Simulation summary

At the r²SCAN+SOC level, an aluminum-for-zinc substitution (Al_{Zn}) in Ga3Zn2Ca (P6/mmm, hexagonal) (1 in every 12 substituted) shows a density of states within about 0.4 eV of the Fermi energy of 0.318 states/eV per atom.
At the MS1 level, CuTa17N18 (R3m, rhombohedral) shows a density of states within about 0.4 eV of the Fermi energy of 0.193 states/eV per atom.
At the GGA-PBEsol level, a neutral Ni vacancy (next to 2 Ge and 10 Ni) in Ni8Ge (I4/mmm) (27-atom cell) (remark: doubtful: the average over energy may be far from the value at the Fermi level itself, and can even change the other way) shows an electron spin polarization in an energy window around E_F of -29.13 %.
When TaRuSi (Ima2) is measured, the band gap is 0 eV (a metal, no gap). According to BEEF-vdW, TaRuSi (Pnma) has a computed VBM–CBM gap of 0.00 eV.
At the rev-vdW-DF2 level, a sodium-for-silicon substitution (Na_{Si}) in 1T-silicon ditelluride (1 in every 9 substituted) shows an energy of substitution of 0.09 eV.
According to B3LYP, Ag2O3 (Fdd2) has a computed max. energy gap near E_F of 2.184 eV and a computed HOMO-LUMO gap of 2.184 eV.
According to MACE-MPA-0 (machine-learned potential), AuAgYMg (I4/mmm, tetragonal) has a Hill shear modulus of 26.02 GPa, a Young's modulus E in the Hill approximation of 67.97 GPa, a Γ-point frequency of the computational cell's topmost phonon branch of 198.7 cm^-1, a ΔH_mix relative to MgYAu2 (P4/mmm) and MgYAg2 (P4/mmm) of -8.165 meV atom⁻¹, a ν_H of 0.306 and a polycrystalline P-wave velocity of 3.361 km/s.
According to PET-OMat-S (machine-learned potential), CoRuCaSi2 (I-4m2, tetragonal) has a B_0 of 113 GPa.
According to HSE06, Sr substituting for Ba in BaPo (Fm-3m) (1 in 16) (remark: doubtful: it includes the strain energy of another functional's geometry) has an energy of substitution of 0.31 eV.
According to HSE06, W substituting for Mo in Nb3MoRu (C2/c) (1 in 6) has an energy of substitution of 0.38 eV.
According to PBEsol+DMFT, a palladium-for-silver substitution (Pd_{Ag}) in Ag2CaO4 (I4_1/a, tetragonal) (1 in every 8 substituted) has a largest paramagnetic-state d-shell local moment at long times of 0.797 μ_B and a highest instantaneous on-site magnetic moment of the d electrons of 1.222 μ_B.
At the r²SCAN level, a neutral vacant rhodium site (Va_{Rh}) (next to 4 Hf, 1 Mg and 3 Zn) in ZnRh4Hf2Mg (R-3m, rhombohedral) (32-atom supercell) shows a density of states within about 0.4 eV of the Fermi energy of 0.343 states/eV per atom.
At the r²SCAN level, the (001) surface of NpN (Fm-3m) (14.4 Å film) shows a density of states within about 0.2 eV of the Fermi energy of 1.328 states/eV per atom, an electron spin polarization in an energy window around E_F of 61.64 % and a maximum local spin moment of 3.524 μ_B.
At the r²SCAN level, the (100) facet of Ag4Pd5 (I4/mmm, tetragonal) (8.4-Å-thick slab) shows a specific surface energy of 1.59 J/m2.
According to MS0, the (010) facet of InPdPt (C2/m, monoclinic) (8.2-Å-thick slab) has a work function of 4.68 eV.
At the HSE06 level, the (10-10) facet of Ga3NiIr2Ti3 (P-62m, hexagonal) (6.1-Å-thick slab) shows a work function of 4.44 eV.
According to AM05, a silver-for-iron substitution (Ag_{Fe}) (next to 8 Fe) in D03-ordered triiron aluminide (1 in every 24 substituted) has a density of states within about 0.4 eV of the Fermi energy of 0.996 states/eV per atom, an electron spin polarization in an energy window around E_F of -42.70 % and a maximum local spin moment of 2.421 μ_B.
At the PBEsol+D3(BJ) level, a neutral Ga-on-Al antisite (site 2 of 2) in Ga2Al3P5 (I-4m2) (50-atom cell, from the pure elements) (remark: doubtful: it includes the strain energy of another functional's geometry) shows a defect formation enthalpy ΔH_f of 0.30 eV.
According to MS1, B2 nickel monoaluminide has a density of states within about 0.4 eV of the Fermi energy of 0.439 states/eV per atom.
At the r²SCAN level, the (10-10) facet of Pd3Ti3Ge2Si (P-62m, hexagonal) (17.0-Å-thick slab) shows a computed VBM–CBM gap of 0.00 eV.
According to GGA-PBEsol, the (110) facet of CoAsO4 (Imma, orthorhombic) (10.0-Å-thick slab) has a conduction band minimum below the vacuum level of 5.30 eV.
At the SevenNet-0 (machine-learned potential) level, Zn2Cu2MgSr (P-3m1, trigonal) (remark: without LO-TO splitting) shows a highest-frequency Γ mode without LO–TO splitting of 195 cm^-1.
According to rVV10, an isolated sheet of WTaS3Te (Cm, monoclinic) (layer count 2) has a density of states within about 0.2 eV of the Fermi energy of 0.575 states/eV per atom.
At the r²SCAN+SOC level, a tantalum-for-scandium substitution (Ta_{Sc}) (4-fold site) in Co2Sc5Te (Fmmm, orthorhombic) (1 in every 20 substituted) (remark: doubtful: it includes the strain energy of another functional's geometry) shows an energy of substitution of 0.19 eV.